DFT results

Calculations on cubic Ga8BiAs7 in F-43m with DFT-r2SCAN yield a formation enthalpy of -0.36 eV/atom.
With Boltzmann equation in r2SCAN, we obtain for chalcopyrite BeSnAs2 in I-42d a relative coherence contribution to the lattice thermal conductivity at 300 K (BTE, r2SCAN) of 0.41 %, a ratio of largest to smallest principal lattice thermal conductivity at 300 K from the phonon Boltzmann equation at the r²SCAN level of 1.11, a r2SCAN phonon thermal conductivity κ_ph in the direction of poorest heat conduction at 300 K of 24.0 W/(m K), a mean phonon Γ/ω at 300 K (r2SCAN BTE) of 0.27 % and a direction-averaged lattice contribution to the thermal conductivity at 300 K from Boltzmann transport theory at the r2SCAN level of 25.80 W/(m K).
With DFT-HSE06, we obtain for Sc2TiO5 in Cmcm a κ_ph at 300 K along the most thermally conductive direction, from the BTE at the HSE06 level of 9.61 W/(m K).
With the Bethe-Salpeter equation for an X-ray absorption spectrum (on r2SCAN's bands), we obtain for monoclinic K3CaHP2O8 in C2/m a BSE absorption cross-section at the first O K-edge peak of 3.12 Mb.
Calculations on gamma-cuprous iodide in F-43m with r2SCAN+rVV10 yield a calculated min. direct gap of 1.68 eV. Experimentally, CuI (F-43m) has a band gap of 2.95 eV.
With DFT-r2SCAN, we obtain for tetragonal SrCaSi4 in I-4m2 a magnetization M of 0.00 Bohr magnetons per atom.
With HSE06 with spin-orbit coupling where it matters, at 300 K, we obtain for rhombohedral ZnAlAsS in R3m an electron density-of-states effective mass (HSE06) of 0.20 mₑ.
Calculations on triclinic Cs2PSe5 in P-1 with r2SCAN+rVV10 yield a G-modulus of 7 GPa and a Young's modulus E of 18 GPa.
With r2SCAN+rVV10, we obtain for the (100) monoclinic Zn2Sn2As3P surface in C2 (remark: may be polar) a surface energy of 1.09 J/m².
With r2SCAN+rVV10, we obtain for monoclinic Rb2Cd2Si2O7 in C2/c an atomic volume of 16.9 A^3/atom.
Calculations on cobalt blue (CoAl2O4) with DFT-r2SCAN yield a density of 4.43 g/cm3, an energy relative to competing phases of -12 meV atom⁻¹ and a cohesion energy of 6.04 eV/atom. Measurements on it find a density of 4370 kg/m³ (291 K).
With strained cells' stresses (r2SCAN), we obtain for orthorhombic Na2PdO2 in Immm an input longitudinal modulus for the AMSET calculation of 113 GPa.